In experiments on CaCr2O4 (Pmmn), the Curie-Weiss temperature is -564 K (from a Curie–Weiss fit, on a single crystal). According to r2SCAN+U, calcium-ferrite-type CaCr2O4 has a paramagnetic Curie temperature θp of -56 K. At the r²SCAN level, V2IrB2 (space group Pnnm) shows an incompressibility of 297 GPa. According to r2SCAN+rVV10 shifted to the HSE06 gap, C10H16CoN2O4S4 (space group P21/c) has a direct absorption edge (α = 1 μm⁻¹) of 4.35 eV, a calculated excess of the optical onset over the energy gap of 0.60 eV, a direct absorption edge (α = 10 μm⁻¹) of 5.14 eV, an α_direct at λ = 589 nm of 0.00 per μm and an ideal solar cell efficiency for a 0.5 μm thick absorber with direct absorption only of 0.0 %. At the r²SCAN level, Ag2Au (space group Cmcm) shows a mean Ag Bader volume of 16.3 Å3 and a mean Au Bader volume of 19.5 Å3. According to r²SCAN, LaPtAlN (space group P4/nmm) has an average QTAIM charge of La of 1.78 e, an average QTAIM charge of Pt of -1.91 e, an average QTAIM charge of Al of 2.17 e and an average QTAIM charge of N of -2.04 e. According to r²SCAN, CuRh(SO4)2 (space group C2/m) has a transport spin polarization Pt of 100 %. According to r²SCAN, SrCa2LaIr (space group P4/mmm) has a N(EF) with SOC of 0.73 per eV per atom. According to r²SCAN, Ti5Fe4Zn (space group P4/mmm) has a C11 of 288 GPa, a C12 of 72.0 GPa, a C13 of 91.8 GPa, a C33 of 260 GPa, a C44 of 83.6 GPa and a C66 of 80.9 GPa.